r2SCAN meta-GGA run on tetragonal ScV2H7 (I41md, #109) finished: V/N = 6.6 Å³/atom
DFT (PBE) run on rhombohedral Yb3(PO4)2 (R-3m, #166) finished: heat of formation = -2.69 eV/atom
r2SCAN+U+rVV10 run on orthorhombic Mn2Mo2O7F2 (Imm2, #44) finished: largest atomic magnetic moment = 4.16 μB, saturation magnetic polarisation Js = 0.00 T, E(lowest non-FM order) − E(FM) = -7 meV per magnetic atom
r2SCAN meta-GGA run on monoclinic Zr2Cu (C2/m, #12) finished: magnetic moment per atom = 0.00 Bohr magnetons per atom
r2SCAN meta-GGA run on half-Heusler LiInSn finished: V/N = 25.3 Å³/atom [experimental value: volume 24.80 Å³/atom (diffraction)]
r2SCAN meta-GGA run on Ba2YGaTe5 (Cmc21) finished: theoretical density = 5.44 g/cc, energy relative to competing phases = 7 meV atom⁻¹, cohesive energy (E_coh) = 4.04 eV/atom
r2SCAN meta-GGA run on B1 RbF finished: theoretical density = 3.88 g/cc, energy relative to competing phases = -527 meV atom⁻¹, cohesive energy (E_coh) = 3.68 eV/atom [experimental value: density 3.86 g/cm³ (halite type), cohesive energy 3.8 eV per atom (NaCl structure)]
r2SCAN+rVV10 run on defect chalcopyrite ZnGa2S4 finished: heat of formation = -0.89 eV/atom
r2SCAN meta-GGA run on Cr3Si-type Mo3Al finished: theoretical density = 8.64 g/cc, energy relative to competing phases = -130 meV atom⁻¹, cohesive energy (E_coh) = 5.38 eV/atom, total DOS at the Fermi energy = 0.43 per eV per atom [experimental value: density 8.2 g/cm³]
r2SCAN+rVV10 run on P8Cl (C2/m) finished: incompressibility = 30 GPa
DFT (PBE) run on tetragonal ThPt3B (P4mm, #99) finished: V/N = 16.9 Å³/atom
r2SCAN meta-GGA run on rhombohedral Ga4Hf3O12 (R3, #146) finished: V/N = 10.7 Å³/atom
r2SCAN+U run on BeMnSiO4 (I-4) finished: V/N = 10.9 Å³/atom
r2SCAN+rVV10 run on monoclinic Mg(HF)2(BF4)2 (P21/c, #14) finished: heat of formation = -2.86 eV/atom
DFT (PBE) run on orthorhombic CoRhP (Pnma, #62) finished: V/N = 11.8 Å³/atom
r2SCAN meta-GGA run on orthorhombic HfWRe (Cmcm, #63) finished: magnetic moment per atom = 0.00 Bohr magnetons per atom